Relaxed structures from a DFT study of interstitial Co in Si2CN4 (Aea2)

They can include metastable forms and reference structures, such as a clean host or a free molecule. Learned potentials proposed many of the starting structures, and made any amorphous part.

A periodic cell (C12CoN48Si24, net moment 1 μB), relaxed in DD-RSH-CAM with forces of up to 0.13 eV/Å left:
85
Lattice="10.9346 0 0 5.4673 -6.963 -7.2743 5.4673 6.963 -7.2743" pbc="T T T"
C 11.055 0.049 -14.267
C 16.407 -0.003 -14.318
Co 12.22 -1.195 -13.214
C 13.425 -0.018 -12.106
N 13.763 -1.228 -11.929
N 19.347 -1.167 -11.907
C 19.159 0.011 -11.909
N 18.974 1.187 -11.865
N 13.608 1.168 -11.805
Si 13.155 -4.17 -9.668
Si 7.686 -4.119 -9.675
Si 10.428 -2.809 -9.67
Si 15.882 -2.805 -9.681
Si 11.471 2.82 -9.686
Si 16.948 2.816 -9.69
Si 14.195 4.133 -9.704
Si 8.746 4.167 -9.678
N 10.795 -1.175 -9.463
N 16.156 -1.151 -9.492
C 10.947 0.007 -9.473
C 16.394 0.015 -9.496
N 16.638 1.181 -9.452
N 11.094 1.189 -9.446
N 11.648 -3.767 -8.92
N 17.135 -3.699 -8.922
N 8.924 -3.186 -8.921
N 14.386 -3.22 -8.924
N 7.511 3.222 -8.92
N 12.976 3.192 -8.927
N 15.699 3.74 -8.94
N 10.251 3.778 -8.923
Si 5.992 -4.131 -7.266
Si 14.214 -2.821 -7.259
Si 7.681 2.822 -7.26
Si 13.144 2.802 -7.262
Si 10.425 4.143 -7.253
Si 15.827 4.181 -7.295
N 5.459 -5.718 -7.213
Si 11.483 -4.151 -7.249
Si 8.739 -2.82 -7.25
N 13.832 -1.189 -7.052
C 13.663 -0.011 -7.072
N 16.077 5.834 -7.104
N 11.144 -5.793 -7.036
N 8.421 -1.163 -7.032
C 8.158 -0.001 -7.049
N 7.885 1.165 -7.026
N 13.49 1.168 -7.048
N 10.73 5.786 -7.012
N 7.511 -3.777 -6.504
N 12.989 -3.765 -6.498
N 10.248 -3.205 -6.503
N 15.723 -3.157 -6.496
N 11.651 3.198 -6.497
N 6.219 3.377 -6.47
N 8.927 3.731 -6.494
N 14.377 3.734 -6.494
Si 7.69 -4.195 -4.835
Si 13.156 -4.137 -4.83
Si 4.957 -2.805 -4.828
Si 10.412 -2.821 -4.836
Si 6.01 2.831 -4.832
Si 11.49 2.81 -4.829
Si 8.757 4.121 -4.814
Si 14.211 4.152 -4.834
C 5.458 0.018 -4.675
N 5.601 1.202 -4.733
N 5.307 -1.16 -4.585
N 10.754 -1.179 -4.615
C 10.955 -0.005 -4.633
N 11.157 1.17 -4.614
N 6.177 -3.771 -4.08
N 11.651 -3.752 -4.075
N 3.446 -3.182 -4.07
N 8.904 -3.199 -4.093
N 7.522 3.16 -4.068
N 12.991 3.209 -4.072
N 4.798 3.797 -4.076
N 10.26 3.751 -4.069
N 2.925 -1.16 -2.152
N 8.388 -1.196 -2.188
C 2.737 0.02 -2.192
C 8.2 -0.02 -2.198
N 2.545 1.195 -2.18
N 7.999 1.154 -2.173

A periodic cell (C12CoN48Si24, charge -2, net moment 1 μB), relaxed in DD-RSH-CAM with forces of up to 0.13 eV/Å left:
85
Lattice="10.9346 0 0 5.4673 -6.963 -7.2743 5.4673 6.963 -7.2743" pbc="T T T"
C 11.372 0.066 -14.354
C 16.417 -0.025 -14.332
C 13.542 0.074 -12.455
N 13.748 -1.174 -12.188
N 19.334 -1.141 -11.879
C 19.156 0.039 -11.896
N 18.962 1.216 -11.855
N 13.505 1.135 -11.758
Si 7.669 -4.255 -9.688
Si 13.149 -4.132 -9.691
Si 10.393 -2.836 -9.671
Si 15.881 -2.827 -9.693
Si 11.471 2.81 -9.688
Si 16.927 2.821 -9.68
Si 14.21 4.146 -9.691
Si 8.705 4.223 -9.62
N 16.207 -1.176 -9.477
C 10.934 -0.011 -9.468
C 16.377 0.003 -9.508
N 16.559 1.18 -9.488
N 10.724 -1.186 -9.449
N 11.126 1.165 -9.428
N 11.644 -3.764 -8.917
N 17.097 -3.771 -8.934
N 8.9 -3.259 -8.928
N 14.371 -3.19 -8.921
N 7.509 3.14 -8.935
N 12.974 3.217 -8.924
N 10.245 3.757 -8.935
N 15.711 3.777 -8.924
Si 5.942 -4.217 -7.259
Si 11.486 -4.163 -7.251
Si 8.709 -2.905 -7.262
Si 14.211 -2.798 -7.252
Si 7.66 2.751 -7.268
Si 13.179 2.86 -7.256
Si 10.402 4.108 -7.272
Si 15.941 4.246 -7.258
N 5.327 -5.764 -7.059
N 11.218 -5.827 -7.052
N 13.832 -1.152 -7.064
C 8.172 -0.079 -7.073
C 13.685 0.032 -7.072
N 7.935 1.09 -7.066
N 5.538 5.791 -7.07
Co 7.74 6.319 -7.057
N 8.407 -1.247 -7.038
N 13.532 1.214 -7.041
N 10.683 5.773 -7.023
N 7.479 -3.827 -6.512
N 12.972 -3.732 -6.484
N 10.228 -3.258 -6.499
N 15.712 -3.142 -6.493
N 6.164 3.159 -6.507
N 11.666 3.224 -6.505
N 8.931 3.637 -6.512
N 14.399 3.819 -6.506
Si 8.703 4.199 -4.875
Si 7.67 -4.236 -4.837
Si 13.152 -4.101 -4.808
Si 4.94 -2.801 -4.816
Si 10.385 -2.825 -4.839
Si 5.998 2.832 -4.834
Si 11.465 2.84 -4.838
Si 14.199 4.169 -4.832
N 10.738 -1.171 -4.678
C 10.924 0.009 -4.681
N 11.093 1.189 -4.667
N 5.304 -1.163 -4.566
C 5.477 0.016 -4.591
N 5.668 1.191 -4.58
N 6.16 -3.772 -4.076
N 11.631 -3.742 -4.072
N 8.883 -3.197 -4.087
N 7.498 3.224 -4.075
N 12.965 3.221 -4.08
N 4.767 3.774 -4.071
N 10.222 3.787 -4.095
N 3.419 -3.126 -4.047
N 2.561 1.079 -2.405
N 8.398 -1.169 -2.199
C 8.219 0.01 -2.228
N 8.021 1.185 -2.232
N 2.857 -1.206 -1.802
C 2.621 0.062 -1.648

A periodic cell (C12CoN48Si24, charge -3), relaxed in DD-RSH-CAM with forces of up to 0.19 eV/Å left:
85
Lattice="10.9346 0 0 5.4673 -6.963 -7.2743 5.4673 6.963 -7.2743" pbc="T T T"
C 11.434 -0.034 -14.332
C 16.444 -0.047 -14.326
C 13.499 0.121 -12.635
N 13.707 -1.164 -12.345
N 19.295 -1.162 -11.862
C 19.158 0.023 -11.885
N 13.503 1.131 -11.834
N 18.995 1.207 -11.838
Si 7.672 -4.272 -9.662
Si 13.154 -4.132 -9.7
Si 10.402 -2.838 -9.673
Si 15.882 -2.826 -9.692
Si 11.472 2.816 -9.694
Si 16.924 2.827 -9.673
Si 14.205 4.137 -9.696
Si 8.696 4.265 -9.593
N 10.764 -1.19 -9.46
N 16.175 -1.167 -9.47
C 10.95 -0.011 -9.479
C 16.362 0.01 -9.502
N 16.558 1.184 -9.481
N 11.12 1.168 -9.435
N 11.65 -3.774 -8.915
N 17.102 -3.747 -8.933
N 8.909 -3.235 -8.929
N 14.373 -3.201 -8.918
N 7.51 3.137 -8.937
N 12.973 3.207 -8.918
N 10.248 3.755 -8.933
N 15.699 3.771 -8.926
Si 5.981 -4.235 -7.257
Si 8.737 -2.875 -7.265
Si 7.652 2.766 -7.269
Si 13.176 2.834 -7.25
Si 10.406 4.091 -7.268
Si 15.91 4.277 -7.255
Si 11.494 -4.181 -7.248
Si 14.223 -2.83 -7.244
N 11.226 -5.842 -7.052
N 8.524 -1.199 -7.052
N 13.82 -1.185 -7.054
C 8.19 -0.055 -7.079
C 13.677 -0.001 -7.077
N 7.856 1.089 -7.069
N 13.528 1.181 -7.06
N 16.134 5.866 -7.077
N 5.496 -5.783 -7.045
N 10.75 5.746 -7.011
Co 7.75 6.404 -7.05
N 12.983 -3.761 -6.477
N 7.491 -3.736 -6.506
N 10.248 -3.261 -6.496
N 15.719 -3.165 -6.486
N 6.172 3.205 -6.506
N 11.663 3.191 -6.502
N 8.951 3.59 -6.509
N 14.392 3.768 -6.489
Si 7.679 -4.236 -4.859
Si 8.69 4.238 -4.906
Si 13.17 -4.109 -4.793
Si 4.942 -2.797 -4.815
Si 10.397 -2.838 -4.834
Si 11.455 2.837 -4.826
Si 6.005 2.857 -4.842
Si 14.188 4.147 -4.826
N 10.749 -1.18 -4.667
C 10.92 0.002 -4.662
N 5.312 -1.149 -4.591
C 5.483 0.031 -4.615
N 5.673 1.207 -4.609
N 11.072 1.185 -4.642
N 6.17 -3.754 -4.074
N 11.643 -3.752 -4.068
N 8.898 -3.211 -4.086
N 7.5 3.245 -4.074
N 12.961 3.195 -4.067
N 4.764 3.773 -4.069
N 10.215 3.807 -4.099
N 3.42 -3.108 -4.034
N 8.347 -1.18 -2.252
C 8.202 0.002 -2.254
N 2.558 1.076 -2.314
N 8.028 1.183 -2.248
N 2.831 -1.204 -1.712
C 2.583 0.09 -1.483

A periodic cell (C12CoN48Si24, charge -3), relaxed in DD-RSH-CAM with forces of up to 0.12 eV/Å left:
85
Lattice="10.9346 0 0 5.4673 -6.963 -7.2743 5.4673 6.963 -7.2743" pbc="T T T"
C 11.357 -0.028 -14.332
C 16.431 -0.039 -14.331
C 13.554 0.113 -12.555
N 13.75 -1.15 -12.202
N 19.303 -1.163 -11.873
C 19.155 0.02 -11.894
N 13.496 1.141 -11.776
N 18.983 1.202 -11.849
Si 7.673 -4.273 -9.675
Si 13.154 -4.131 -9.701
Si 10.398 -2.838 -9.673
Si 15.886 -2.828 -9.69
Si 11.469 2.813 -9.695
Si 16.931 2.826 -9.674
Si 14.206 4.137 -9.699
Si 8.7 4.266 -9.608
N 10.751 -1.19 -9.457
N 16.19 -1.17 -9.461
C 10.942 -0.011 -9.479
C 16.374 0.006 -9.498
N 16.57 1.181 -9.481
N 11.112 1.168 -9.436
N 11.65 -3.77 -8.917
N 17.104 -3.759 -8.931
N 8.904 -3.237 -8.93
N 14.376 -3.203 -8.919
N 7.513 3.15 -8.937
N 12.971 3.208 -8.922
N 10.246 3.755 -8.936
N 15.699 3.765 -8.925
Si 5.976 -4.231 -7.257
Si 8.728 -2.878 -7.265
Si 7.657 2.777 -7.268
Si 13.167 2.832 -7.255
Si 10.404 4.097 -7.271
Si 15.899 4.26 -7.254
Si 11.492 -4.176 -7.25
Si 14.221 -2.83 -7.248
N 11.22 -5.836 -7.053
N 13.829 -1.184 -7.057
C 8.182 -0.052 -7.075
C 13.669 -0.003 -7.08
N 7.888 1.103 -7.063
N 13.501 1.177 -7.064
N 16.099 5.862 -7.07
N 5.463 -5.775 -7.048
N 8.476 -1.207 -7.049
N 10.743 5.752 -7.02
Co 7.863 6.396 -7.042
N 7.488 -3.756 -6.505
N 12.981 -3.756 -6.479
N 10.244 -3.254 -6.499
N 15.718 -3.162 -6.488
N 6.17 3.207 -6.51
N 11.658 3.192 -6.5
N 8.948 3.612 -6.506
N 14.384 3.761 -6.489
Si 8.7 4.243 -4.887
Si 7.678 -4.239 -4.847
Si 13.167 -4.112 -4.798
Si 4.943 -2.8 -4.817
Si 10.395 -2.834 -4.835
Si 11.454 2.835 -4.826
Si 6.009 2.854 -4.844
Si 14.187 4.146 -4.827
N 10.753 -1.181 -4.67
C 10.924 0.002 -4.668
N 11.073 1.184 -4.655
N 5.303 -1.15 -4.601
C 5.478 0.029 -4.622
N 5.674 1.204 -4.615
N 6.169 -3.75 -4.072
N 11.64 -3.756 -4.072
N 8.894 -3.201 -4.089
N 7.504 3.234 -4.079
N 12.957 3.204 -4.072
N 4.763 3.769 -4.071
N 10.22 3.791 -4.09
N 3.424 -3.122 -4.043
N 2.549 1.073 -2.37
N 8.356 -1.179 -2.245
C 8.2 0.002 -2.249
N 8.017 1.181 -2.243
N 2.856 -1.196 -1.779
C 2.637 0.091 -1.538

A periodic cell (C12CoN48Si24, charge +1, net moment 2 μB), relaxed in DD-RSH-CAM:
85
Lattice="10.9346 0 0 5.4673 -6.963 -7.2743 5.4673 6.963 -7.2743" pbc="T T T"
C 11.041 -0.04 -14.347
C 16.348 0.008 -14.333
N 13.782 -1.195 -12.1
N 19.37 -1.147 -11.891
C 13.647 -0.007 -11.938
C 19.166 0.028 -11.905
N 18.966 1.202 -11.884
N 13.498 1.162 -11.812
Si 13.155 -4.153 -9.662
Si 7.678 -4.148 -9.705
Si 10.415 -2.832 -9.673
Si 15.886 -2.832 -9.675
Si 11.484 2.797 -9.666
Si 16.936 2.791 -9.692
Si 8.729 4.112 -9.661
Si 14.222 4.148 -9.669
N 16.25 -1.202 -9.466
C 10.936 -0.015 -9.455
C 16.409 -0.021 -9.499
N 16.565 1.159 -9.496
N 10.722 -1.188 -9.435
N 11.151 1.158 -9.434
N 11.649 -3.77 -8.914
N 17.113 -3.798 -8.924
N 8.917 -3.263 -8.915
N 14.381 -3.194 -8.918
N 7.515 3.13 -8.924
N 12.985 3.21 -8.919
N 15.726 3.746 -8.919
N 10.247 3.753 -8.921
Si 8.739 -2.881 -7.25
Si 14.216 -2.793 -7.252
Si 7.672 2.718 -7.261
Si 13.172 2.845 -7.252
Si 10.409 4.135 -7.263
Si 15.932 4.113 -7.257
Si 5.995 -4.158 -7.249
Si 11.496 -4.143 -7.248
N 5.619 5.713 -7.056
Co 8.087 5.736 -7.073
N 5.623 -5.819 -7.049
N 11.203 -5.816 -7.039
N 8.364 -1.255 -7.025
N 13.908 -1.144 -7.039
C 8.208 -0.077 -7.045
C 13.703 0.031 -7.041
N 8.055 1.106 -7.019
N 13.5 1.207 -7
N 10.492 5.828 -7.039
N 7.514 -3.838 -6.493
N 12.985 -3.734 -6.491
N 10.242 -3.244 -6.49
N 15.713 -3.211 -6.486
N 6.179 3.115 -6.491
N 11.664 3.259 -6.495
N 8.886 3.723 -6.513
N 14.404 3.813 -6.506
Si 7.679 -4.149 -4.807
Si 13.149 -4.124 -4.826
Si 4.952 -2.826 -4.815
Si 10.413 -2.812 -4.833
Si 6.003 2.786 -4.81
Si 11.482 2.83 -4.839
Si 8.731 4.101 -4.826
Si 14.228 4.175 -4.831
N 10.747 -1.164 -4.651
C 10.943 0.012 -4.67
N 5.306 -1.195 -4.582
C 5.484 -0.018 -4.587
N 11.142 1.189 -4.649
N 5.66 1.159 -4.54
N 6.171 -3.786 -4.061
N 11.645 -3.749 -4.071
N 3.435 -3.173 -4.059
N 8.91 -3.197 -4.067
N 7.509 3.19 -4.057
N 12.984 3.225 -4.085
N 4.787 3.763 -4.071
N 10.238 3.762 -4.077
N 2.536 1.134 -2.298
C 2.698 -0.032 -2.2
C 8.24 0.002 -2.183
N 8.044 1.176 -2.168
N 8.442 -1.173 -2.149
N 2.84 -1.221 -1.99
